rhombohedral potassium hexafluoroarsenate(V) (under uniaxial strain of -3% in the [11-20] direction) was studied in DFT (PBE), where its lattice constant c equals 7.430 Å, its density equals 3.077 g/cm³, its mean distance to the nearest neighbour equals 1.912 Å, its shortest distance from F to its first shell of neighbours equals 1.774 Å, its longest distance from F to its first shell of neighbours equals 1.776 Å and its mean transverse strain equals 1.459 %. When unstrained KAsF6 (R-3) is measured, a = 7.348, c = 7.274 Å (291 K, diffraction). SrPdZnGe2 [I-4m2, No. 119] (under uniaxial strain of +1.5% in the [100] direction) was studied in DFT (PBE), where its lattice constant c equals 10.67 Å, its density equals 6.539 g/cm³, its mean distance to the nearest neighbour equals 2.732 Å, its shortest distance from Zn to its first shell of neighbours equals 2.574 Å, its longest distance from Zn to its first shell of neighbours equals 2.602 Å and its mean transverse strain equals -0.344 %. ZrPtSi [P4222, No. 93] (under uniaxial strain of -0.5% in the [100] direction) was studied in DFT (PBEsol), where its lattice constant c equals 6.041 Å, its density equals 9.171 g/cm³, its mean distance to the nearest neighbour equals 2.612 Å, its shortest distance from Zr to its first shell of neighbours equals 2.644 Å, its longest distance from Zr to its first shell of neighbours equals 3.080 Å and its mean transverse strain equals 0.210 %. Within DFT-LDA, HfZr4CN4 [R-3m, No. 166] (+2% equibiaxial strain in (11-20)) is found to have a lattice constant c of 40.13 Å, a density of 8.435 g/cm³, a mean distance to the nearest neighbour of 2.265 Å, a shortest distance from Zr to its first shell of neighbours of 2.267 Å, a longest distance from Zr to its first shell of neighbours of 2.356 Å and a strain normal to the (11-20) plane of -1.278 %. Within DFT (PBEsol), Sc2GaAlO6 [P-6m2] (+2.4% uniaxial strain along [11-20]) is found to have a lattice constant c of 11.52 Å, a density of 4.374 g/cm³, a mean distance to the nearest neighbour of 1.934 Å, a shortest distance from Al to its first shell of neighbours of 1.849 Å, a longest distance from Al to its first shell of neighbours of 1.900 Å and a mean transverse strain of -0.797 %. tetragonal WSi2 [I4/mmm] (-1% uniaxial strain along [100]) was studied in DFT (PBEsol), where its lattice constant c equals 7.829 Å, its density equals 9.990 g/cm³, its mean distance to the nearest neighbour equals 2.596 Å, its shortest distance from Si to its first shell of neighbours equals 2.593 Å, its longest distance from Si to its first shell of neighbours equals 2.618 Å and its mean transverse strain equals 0.198 %. In experiments on unstrained WSi2 (tetragonal, I4/mmm), a = 3.218, c = 7.9 Å and the density is 9.87 g/cm³ (theoretical density). LaGaSc2O6 [R3, No. 146] (-1.2% equibiaxial strain in (10-10)) was studied in DFT (PBE), where its lattice constant c equals 14.06 Å, its density equals 5.388 g/cm³, its mean distance to the nearest neighbour equals 2.055 Å, its shortest distance from Sc to its first shell of neighbours equals 2.047 Å, its longest distance from Sc to its first shell of neighbours equals 2.196 Å and its strain normal to the (10-10) plane equals 1.018 %. NiCuAl2 [P4/mmm, No. 123] (-1% equibiaxial strain in (100)) was studied in DFT (PBEsol), where its lattice constant c equals 5.828 Å, its density equals 6.000 g/cm³, its mean distance to the nearest neighbour equals 2.494 Å, its shortest distance from Cu to its first shell of neighbours equals 2.549 Å, its longest distance from Cu to its first shell of neighbours equals 2.930 Å and its strain normal to the (100) plane equals 1.568 %.